{"formula": "fluorite-type ScH2", "xc": "GGA-PBEsol", "lattice constant a [Å]": 4.726, "crystal density [g cm⁻³]": 2.957, "average nearest-neighbor distance ⟨d_NN⟩ [Å]": 2.046, "experiment": "a = 4.785 Å (cubic), density = 2.851 g/cm³ (X-ray)"}
{"formula": "HfMoCN", "sg": "P3m1", "xc": "r²SCAN", "lattice constant a [Å]": 2.991, "cell parameter along the c axis [Å]": 5.760, "crystal density [g cm⁻³]": 11.18, "average nearest-neighbor distance ⟨d_NN⟩ [Å]": 2.212}
{"formula": "ZnSiN2", "sg": "P3m1", "case": "+2% (0001) biaxial strain", "xc": "GGA-PBEsol", "lattice constant a [Å]": 3.102, "cell parameter along the c axis [Å]": 5.158, "crystal density [g cm⁻³]": 4.694, "average nearest-neighbor distance ⟨d_NN⟩ [Å]": 1.793, "min. Zn–1NN distance [Å]": 1.950, "distance from Zn to its farthest first-shell neighbor [Å]": 2.089}
{"formula": "Ge2SiC", "sg": "P-4m2", "xc": "r²SCAN", "lattice constant a [Å]": 3.570, "cell parameter along the c axis [Å]": 5.146, "crystal density [g cm⁻³]": 4.693, "average nearest-neighbor distance ⟨d_NN⟩ [Å]": 2.149, "min. Si–1NN distance [Å]": 2.320, "distance from Si to its farthest first-shell neighbor [Å]": 2.320}
{"formula": "AlB2-type MgB2", "xc": "GGA-PBEsol", "lattice constant a [Å]": 3.061, "cell parameter along the c axis [Å]": 3.505, "crystal density [g cm⁻³]": 2.681, "average nearest-neighbor distance ⟨d_NN⟩ [Å]": 2.008, "min. B–1NN distance [Å]": 1.768, "distance from B to its farthest first-shell neighbor [Å]": 1.768, "experiment": "a = 3.074, c = 3.534 Å, density = 2.62 g/cm³ (AlB2 type, powder, directly measured)"}
{"formula": "nickeline (NiAs)", "case": "-1.5% axial strain in the [0001] direction", "xc": "GGA-PBEsol", "lattice constant a [Å]": 3.617, "cell parameter along the c axis [Å]": 4.867, "crystal density [g cm⁻³]": 8.045, "average nearest-neighbor distance ⟨d_NN⟩ [Å]": 2.417, "min. Ni–1NN distance [Å]": 2.417, "distance from Ni to its farthest first-shell neighbor [Å]": 2.434, "experiment": "unstrained NiAs (NiAs type (B8), P63/mmc): a = 3.638, c = 5.059 Å; unstrained NiAs (nickeline, P63/mmc): density = 7.78 g/cm³ (from specific gravity)"}
{"formula": "GeSi3", "sg": "P-4m2", "case": "+2.4% biaxial strain in the (110) plane", "xc": "r²SCAN", "lattice constant a [Å]": 3.898, "cell parameter along the c axis [Å]": 5.618, "crystal density [g cm⁻³]": 3.055, "average nearest-neighbor distance ⟨d_NN⟩ [Å]": 2.394, "min. Ge–1NN distance [Å]": 2.419, "distance from Ge to its farthest first-shell neighbor [Å]": 2.419}
{"formula": "ordered Sc0.5Al0.5N", "sg": "P3m1", "case": "+2.4% (0001) biaxial strain", "xc": "GGA-PBEsol", "lattice constant a [Å]": 3.407, "cell parameter along the c axis [Å]": 4.884, "crystal density [g cm⁻³]": 3.381, "average nearest-neighbor distance ⟨d_NN⟩ [Å]": 1.950, "min. Al–1NN distance [Å]": 1.888, "distance from Al to its farthest first-shell neighbor [Å]": 2.002}
{"formula": "InAl2Sb3", "sg": "P3m1", "xc": "GGA-PBEsol", "lattice constant a [Å]": 4.446, "cell parameter along the c axis [Å]": 10.87, "crystal density [g cm⁻³]": 4.766, "average nearest-neighbor distance ⟨d_NN⟩ [Å]": 2.690}
{"formula": "Ti2InC", "sg": "P63/mmc", "xc": "GGA-PBEsol", "lattice constant a [Å]": 3.108, "cell parameter along the c axis [Å]": 14.03, "crystal density [g cm⁻³]": 6.298, "average nearest-neighbor distance ⟨d_NN⟩ [Å]": 2.330, "experiment": "a = 3.134, c = 14.077 Å (polycrystal, X-ray diffraction), density = 6.19 g/cm³ (X-ray diffraction)"}
{"formula": "frankdicksonite (BaF2)", "case": "under an applied pressure of 4 GPa", "xc": "GGA-PBEsol", "lattice constant a [Å]": 6.018, "crystal density [g cm⁻³]": 5.343, "average nearest-neighbor distance ⟨d_NN⟩ [Å]": 2.606, "min. Ba–1NN distance [Å]": 2.606, "distance from Ba to its farthest first-shell neighbor [Å]": 2.606, "volume change [%]": -5.413, "experiment": "BaF2 (Fm-3m) at ambient pressure: a = 6.2 Å; BaF2 (fluorite, Fm-3m) at ambient pressure: density = 4.886 g/cm³ (298 K, X-ray density)"}
{"formula": "ordered Si0.5Sn0.5", "sg": "P6_3mc", "case": "+0.75% (0001) biaxial strain", "xc": "r²SCAN", "lattice constant a [Å]": 4.270, "cell parameter along the c axis [Å]": 6.972, "crystal density [g cm⁻³]": 4.429, "average nearest-neighbor distance ⟨d_NN⟩ [Å]": 2.614, "min. Si–1NN distance [Å]": 2.614, "distance from Si to its farthest first-shell neighbor [Å]": 2.618}
{"formula": "alpha-Zr", "xc": "GGA-PBEsol", "lattice constant a [Å]": 3.182, "cell parameter along the c axis [Å]": 5.125, "crystal density [g cm⁻³]": 6.744, "average nearest-neighbor distance ⟨d_NN⟩ [Å]": 3.153, "min. Zr–1NN distance [Å]": 3.153, "distance from Zr to its farthest first-shell neighbor [Å]": 3.182, "experiment": "a = 3.231, c = 5.148 Å (α (hexagonal), 293 K), density = 6520 kg/m³ (standard conditions)"}
{"formula": "anatase TiO2", "xc": "GGA-PBEsol", "lattice constant a [Å]": 3.773, "cell parameter along the c axis [Å]": 9.565, "crystal density [g cm⁻³]": 3.896, "average nearest-neighbor distance ⟨d_NN⟩ [Å]": 1.930, "min. O–1NN distance [Å]": 1.930, "distance from O to its farthest first-shell neighbor [Å]": 1.985, "experiment": "a = 3.784, c = 9.515 Å (anatase), density = 3.84 g/cm³ (anatase)"}
{"formula": "TiSi2C3", "sg": "I-4m2", "xc": "GGA-PBEsol", "lattice constant a [Å]": 3.144, "cell parameter along the c axis [Å]": 13.58, "crystal density [g cm⁻³]": 3.465, "average nearest-neighbor distance ⟨d_NN⟩ [Å]": 1.914}
{"formula": "wurtzite AlN", "case": "-0.75% (0001) biaxial strain", "xc": "GGA-PBEsol", "lattice constant a [Å]": 3.090, "cell parameter along the c axis [Å]": 5.006, "crystal density [g cm⁻³]": 3.288, "average nearest-neighbor distance ⟨d_NN⟩ [Å]": 1.883, "min. Al–1NN distance [Å]": 1.883, "distance from Al to its farthest first-shell neighbor [Å]": 1.901, "experiment": "unstrained AlN (P63mc): a = 3.11, c = 4.98 Å (bulk), density = 3.3 g/cm³ (ceramic, AlN > 97%)"}
{"formula": "tetragonal perovskite PbTiO3", "case": "under an applied pressure of 5 GPa", "xc": "GGA-PBEsol", "lattice constant a [Å]": 3.869, "cell parameter along the c axis [Å]": 3.989, "crystal density [g cm⁻³]": 8.430, "average nearest-neighbor distance ⟨d_NN⟩ [Å]": 2.009, "min. O–1NN distance [Å]": 1.803, "distance from O to its farthest first-shell neighbor [Å]": 1.950, "experiment": "PbTiO3 (P4mm) at ambient pressure: density = 7.9 g/cm³ (single crystal); PbTiO3 (tetragonal perovskite, P4mm) at ambient pressure: a = 3.902, c = 4.156 Å (single crystal, 298 K, neutron diffraction)"}
{"formula": "rock-salt TiC", "sg": "Fm-3m", "case": "at 6 GPa", "xc": "GGA-PBEsol", "lattice constant a [Å]": 4.262, "crystal density [g cm⁻³]": 5.137, "average nearest-neighbor distance ⟨d_NN⟩ [Å]": 2.131, "min. C–1NN distance [Å]": 2.131, "distance from C to its farthest first-shell neighbor [Å]": 2.131, "volume change [%]": -2.127, "experiment": "TiC (Fm-3m) at ambient pressure: a = 4.32 Å; TiC (fcc, Fm-3m) at ambient pressure: density = 4.93 g/cm³"}
{"formula": "β-SnTe", "case": "under an applied pressure of 3 GPa", "xc": "GGA-PBEsol", "lattice constant a [Å]": 6.170, "crystal density [g cm⁻³]": 6.966, "average nearest-neighbor distance ⟨d_NN⟩ [Å]": 3.085, "min. Sn–1NN distance [Å]": 3.085, "distance from Sn to its farthest first-shell neighbor [Å]": 3.085, "volume change [%]": -5.457, "experiment": "SnTe (Fm-3m) at ambient pressure: a = 6.313 Å (powder X-ray diffraction); SnTe (cubic, Fm-3m) at ambient pressure: density = 6.5 g/cm³ (298 K)"}
{"formula": "L12 ScGa3", "sg": "Pm-3m", "xc": "GGA-PBEsol", "lattice constant a [Å]": 4.054, "crystal density [g cm⁻³]": 6.334, "average nearest-neighbor distance ⟨d_NN⟩ [Å]": 2.867, "experiment": "a = 4.095 Å (diffraction)"}
{"formula": "LiRhGa2", "sg": "Fm-3m", "xc": "GGA-PBEsol", "lattice constant a [Å]": 5.991, "crystal density [g cm⁻³]": 7.702, "average nearest-neighbor distance ⟨d_NN⟩ [Å]": 2.594, "experiment": "a = 6.007 Å (diffraction)"}
{"formula": "bcc W", "xc": "GGA-PBEsol", "lattice constant a [Å]": 3.153, "crystal density [g cm⁻³]": 19.48, "average nearest-neighbor distance ⟨d_NN⟩ [Å]": 2.730, "average distance from W to its 8 nearest neighbors [Å]": 2.730, "experiment": "a = 3.16 Å (powder, Debye-Scherrer X-ray diffraction), density = 19.2 g/cm³ (bcc, 293 K)"}
{"formula": "LaAlGe", "sg": "I4_1md", "xc": "GGA-PBEsol", "lattice constant a [Å]": 4.309, "cell parameter along the c axis [Å]": 14.75, "crystal density [g cm⁻³]": 5.787, "average nearest-neighbor distance ⟨d_NN⟩ [Å]": 2.726, "experiment": "a = 4.336, c = 14.828 Å (diffraction)"}
{"formula": "ordered In0.5Ga0.5N", "sg": "P3m1", "case": "+2.4% (0001) biaxial strain", "xc": "GGA-PBEsol", "lattice constant a [Å]": 3.431, "cell parameter along the c axis [Å]": 5.412, "crystal density [g cm⁻³]": 6.396, "average nearest-neighbor distance ⟨d_NN⟩ [Å]": 2.010, "min. N–1NN distance [Å]": 1.932, "distance from N to its farthest first-shell neighbor [Å]": 2.175}
{"formula": "zinc-blende ZnSe", "sg": "F-43m", "case": "under an applied pressure of 1 GPa", "xc": "GGA-PBEsol", "lattice constant a [Å]": 5.604, "crystal density [g cm⁻³]": 5.449, "average nearest-neighbor distance ⟨d_NN⟩ [Å]": 2.426, "min. Zn–1NN distance [Å]": 2.426, "distance from Zn to its farthest first-shell neighbor [Å]": 2.426, "volume change [%]": -1.431, "experiment": "ZnSe (cF8, F-43m) at ambient pressure: a = 5.66 Å; ZnSe (cubic, F-43m) at ambient pressure: density = 5.266 g/cm³ (300 K)"}
{"formula": "NaMgAs", "sg": "P4/nmm", "xc": "GGA-PBEsol", "lattice constant a [Å]": 4.376, "cell parameter along the c axis [Å]": 7.127, "crystal density [g cm⁻³]": 2.974, "average nearest-neighbor distance ⟨d_NN⟩ [Å]": 2.777, "average distance from Mg to its 4 nearest neighbors [Å]": 2.684, "experiment": "a = 4.422, c = 7.138 Å (diffraction)"}
{"formula": "CsCl-type YTl", "sg": "Pm-3m", "xc": "GGA-PBEsol", "lattice constant a [Å]": 3.736, "crystal density [g cm⁻³]": 9.338, "average nearest-neighbor distance ⟨d_NN⟩ [Å]": 3.236, "average distance from Tl to its 8 nearest neighbors [Å]": 3.236, "experiment": "a = 3.751 Å (CsCl type, 298 K)"}
{"formula": "Ga2AlN3", "sg": "I-4m2", "xc": "GGA-PBEsol", "lattice constant a [Å]": 3.156, "cell parameter along the c axis [Å]": 13.35, "crystal density [g cm⁻³]": 5.208, "average nearest-neighbor distance ⟨d_NN⟩ [Å]": 1.921, "min. Al–1NN distance [Å]": 1.898, "distance from Al to its farthest first-shell neighbor [Å]": 1.898}
{"formula": "antiperovskite MgCNi3", "case": "under an applied pressure of 6 GPa", "xc": "GGA-PBEsol", "lattice constant a [Å]": 3.736, "crystal density [g cm⁻³]": 6.766, "average nearest-neighbor distance ⟨d_NN⟩ [Å]": 2.023, "min. Mg–1NN distance [Å]": 2.641, "distance from Mg to its farthest first-shell neighbor [Å]": 2.641, "volume change [%]": -2.873, "experiment": "MgCNi3 (cubic antiperovskite, Pm-3m) at ambient pressure: a = 3.811 Å"}
{"formula": "SiC", "sg": "P3m1", "case": "under an applied pressure of 5 GPa", "xc": "GGA-PBEsol", "lattice constant a [Å]": 3.058, "cell parameter along the c axis [Å]": 12.51, "crystal density [g cm⁻³]": 3.286, "average nearest-neighbor distance ⟨d_NN⟩ [Å]": 1.873, "min. Si–1NN distance [Å]": 1.872, "distance from Si to its farthest first-shell neighbor [Å]": 1.881, "experiment": "SiC (hexagonal, P63mc) at ambient pressure: density = 3211 kg/m³ (298 K)"}
{"formula": "Ti2CS", "sg": "P63/mmc", "case": "at 5 GPa", "xc": "GGA-PBEsol", "lattice constant a [Å]": 3.139, "cell parameter along the c axis [Å]": 11.06, "crystal density [g cm⁻³]": 4.918, "average nearest-neighbor distance ⟨d_NN⟩ [Å]": 2.207, "min. S–1NN distance [Å]": 2.456, "distance from S to its farthest first-shell neighbor [Å]": 2.456, "experiment": "Ti2CS (211 MAX phase, P63/mmc) at ambient pressure: density = 4.6 g/cm³; Ti2CS (MAX phase, P63/mmc) at ambient pressure: a = 3.21, c = 11.22 Å"}
{"formula": "ZrSiO4", "sg": "I41/amd", "case": "at 10 GPa", "xc": "GGA-PBEsol", "lattice constant a [Å]": 6.514, "cell parameter along the c axis [Å]": 5.928, "crystal density [g cm⁻³]": 4.840, "average nearest-neighbor distance ⟨d_NN⟩ [Å]": 1.695, "min. Si–1NN distance [Å]": 1.617, "distance from Si to its farthest first-shell neighbor [Å]": 1.617, "experiment": "ZrSiO4 (zircon, I41/amd) at ambient pressure: a = 6.61, c = 5.98 Å, density = 4.6 g/cm³ (298 K)"}